- trigonal NbO<sub>2</sub>F [P3m1, no. 156]: r2SCAN low-frequency dielectric constant 60.4 [experiment: NbO2F (alloy, Pm-3m): static permittivity = 80 (film, impedance analyser)]
- cubic cobalt aluminum antimonide (CoAlSb) [F-43m, no. 216]: PBEsol enthalpy of formation -0.32 eV atom⁻¹
- YInSe2 [R-3m]: r2SCAN crystal density 5.25 g/cm^3, energy above the convex hull of competing phases 37 meV atom⁻¹, cohesive energy (E<sub>coh</sub>) 4.40 eV atom⁻¹
- vacancy-ordered double perovskite Cs<sub>2</sub>ZrBr<sub>6</sub>: HSE06 calculated smallest direct gap 3.88 eV [experiment: Cs2ZrBr6 (Fm-3m): optical gap = 3.76 eV (nanostructure, UV-visible absorption onset)]
- tetragonal lead zirconium telluride (PbZrTe) [P4/nmm, no. 129]: r2SCAN crystal density 9.11 g/cm^3, energy above the convex hull of competing phases 97 meV atom⁻¹, cohesive energy (E<sub>coh</sub>) 4.19 eV atom⁻¹, electronic DOS g(E<sub>F</sub>) 0.29 per eV per atom
- ZnAl2SiP4 [Pmc21], start: r²SCAN: G₀W₀@r2SCAN lowest direct E<sub>g</sub>^QP (G0W0 from r2SCAN) 2.68 eV, G₀W₀/r²SCAN gap difference E<sub>g</sub>(direct) − E<sub>g</sub>(fundamental) 0.09 eV
- rhombohedral Ga<sub>4</sub>Se<sub>3</sub>S [R3m, no. 160]: HSE06 calculated smallest direct gap 1.83 eV
- MgIn2Se4 [Imma]: r2SCAN+rVV10 crystal density 5.31 g/cm^3, energy above the convex hull of competing phases 10 meV atom⁻¹, cohesive energy (E<sub>coh</sub>) 3.47 eV atom⁻¹
- orthorhombic GeSO<sub>4</sub> [Pnma, no. 62]: HSE06 magnetic moment 0.00 μ_B/atom
- tetragonal zirconium tin telluride (ZrSnTe) [P4/nmm, no. 129]: PBEsol lowest principal resistivity ρ<sub>min</sub> at room temperature (phonon scattering only) 21.24 μΩ-cm, resistivity anisotropy ρ<sub>max</sub>/ρ<sub>min</sub> 7.55, phonon-limited electrical resistivity at 77 K from the Ziman formula 4.84 μΩ-cm, temperature coefficient of the phonon-limited resistivity at room temperature 0.358 % per K, τ<sub>Drude</sub>(300 K) 29.0 fs, ħω_p (PBEsol) 2.38 eV
- L12 ZrAl<sub>3</sub> [Pm-3m, no. 221]: PBEsol electron-phonon resistivity at 300 K 9.2 μΩ-cm [experiment: ZrAl3 (I4/mmm): resistivity = 17 μΩ cm (293 K)]
- Fe2Co2BeB4 [Immm]: r2SCAN incompressibility 222 GPa
- RbNaNb2O6 [Pm]: r2SCAN calculated energy band gap 2.38 eV
- tetragonal YThSbTe [P4/mmm, no. 123]: phonons alone in r2SCAN, at 300 K r2SCAN electron mean free path at room temperature 4.3 nm
- La2GeI2 [R-3m]: r2SCAN+D4 V/N 38.1 Å3/atom [experiment: volume = 37.51 Å³/atom (diffraction)]
- monoclinic vanadium molybdenum oxide (V<sub>2</sub>Mo<sub>2</sub>O<sub>11</sub>) [C2/m, no. 12]: r2SCAN+rVV10 magnetic moment 0.00 μ_B/atom
- rhombohedral BaPo(BO<sub>3</sub>)<sub>2</sub> [R-3, no. 148]: DD-r2SCANH with spin-orbit coupling offset of the lowest direct gap above the band gap computed with DD-r²SCANH 0.00 eV
- LaAgBi2 [P4/nmm], wavelength: 633, thickness: 10: r2SCAN, from the optical spectrum intraband plasma energy ħω_p 4.43 eV
- AlHSe [P3m1]: LDA crystal density 3.00 g/cm^3
- rhombohedral La<sub>3</sub>H<sub>2</sub>S<sub>2</sub> [R-3m, no. 166]: r2SCAN magnetic moment 0.00 μ_B/atom
- orthorhombic OsOCl<sub>2</sub> [Immm, no. 71]: r2SCAN magnetic moment 0.00 μ_B/atom
- orthorhombic magnesium zinc oxide (MgZn<sub>3</sub>O<sub>4</sub>) [Pmn2<sub>1</sub>, no. 31]: r2SCAN+rVV10 V/N 11.7 Å3/atom
- rhombohedral silver zinc aluminum oxide (AgZnAlO<sub>3</sub>) [R3m, no. 160]: r2SCAN crystal density 6.08 g/cm^3, energy above the convex hull of competing phases 60 meV atom⁻¹, cohesive energy (E<sub>coh</sub>) 4.68 eV atom⁻¹
- trigonal barium calcium iridium oxide (Ba<sub>3</sub>CaIr<sub>2</sub>O<sub>9</sub>) [P-3m1, no. 164]: r2SCAN (remark: the magnetic order is undecided) magnetic moment 0.27 μ_B/atom